Calculated properties

formula	space group	system	experiment	theory	remark	atomic volume [Å³ per atom]
rock-salt PbSe	-	under an applied pressure of 1 GPa	PbSe (Fm-3m) at ambient pressure: volume 28.67 Å³/atom (298 K, diffraction)	SevenNet-0 (machine-learned potential)	-	29.4
Bi8Te9	R-3m	+0.75% uniaxial strain along [11-20]	unstrained Bi8Te9 (R-3m): volume 34.02 Å³/atom (diffraction)	GFN1-xTB (tight binding)	-	30.9
Mn	Im-3m	at 3 GPa	Mn (I-43m) at ambient pressure: volume 12.21 Å³/atom (298 K, diffraction)	PBE	-	10.9
orthorhombic Ga2B2N3As	#25	under an applied pressure of 1 GPa	-	rVV10	-	14.3
Hf2SnO6	P-3m1	at 10 GPa	-	PBEsol	-	10.3
tetragonal ordered Sc0.5Ga0.5BN2	#111	+0.8% uniaxial deformation along [110]	-	PBEsol	-	8.9
orthorhombic NbNaO3	#38	-	NbNaO3 (Pbcm): volume 11.92 Å³/atom (diffraction)	PBE	-	12.7
rhombohedral Nb2Si3C5	#160	under an applied pressure of 6 GPa	-	PET-MAD-S 1.6 (machine-learned potential)	-	11.5
orthorhombic ordered Si0.5Ge0.5	#51	-2.4% uniaxial deformation along [001]	-	PBE	-	21.9
orthorhombic ordered Ge0.25Si0.75	#42	-1% uniaxial deformation along [001]	-	Tersoff (force field)	-	21.9
trigonal Hf6O	#163	+2% (0001) biaxial strain	-	PBEsol	-	19.4
orthorhombic OsK2Cl4Br2	#44	under an applied pressure of 1 GPa	-	PBEsol	-	25.4
CaMg2Fe2O5	Cm	-	-	PBE+U	-	10.9
tetragonal ZnMg6S7	#119	-	-	LDA	-	21.4
cubic PbZrO3	Pm-3m	-	PbZrO3 (Pbam): volume 14.25 Å³/atom (300 K, diffraction)	r2SCAN+rVV10	-	14.3
hexagonal MoW2N3	#187	-1% uniaxial deformation along [1-100]	-	PBE	-	10.2
rhombohedral ordered In0.4Ga0.6P	#160	-	-	PBE	-	23.1
trigonal Cd2CaP2	#164	under an applied pressure of 1.5 GPa	Cd2CaP2 (P-3m1) at ambient pressure: volume 22.28 Å³/atom (diffraction)	MACE-MPA-0 (machine-learned potential)	-	22.4
orthorhombic PtW3	#65	under an applied pressure of 4.5 GPa	-	EAM (force field)	doubtful: it relaxed to a cell whose proportions differ from the given one's by over 8%	15.7
orthorhombic ordered NbW0.5Mo0.5	#25	under an applied pressure of 8 GPa	-	PET-MAD-S 1.6 (machine-learned potential)	-	16.1
trigonal Zn4Mg2S3Se3	#156	-	-	r²SCAN	-	22.2
hexagonal ordered LaPd2Ga1.5Al1.5	#191	-1% (10-10) biaxial strain	-	PBEsol	-	17.9
PbCdSeTe	R3m	+0.8% uniaxial strain along [0001]	-	PBEsol	-	27.6
monoclinic Ti3SiO8	#12	-2% (001) biaxial strain	-	GFN1-xTB (tight binding)	-	8.7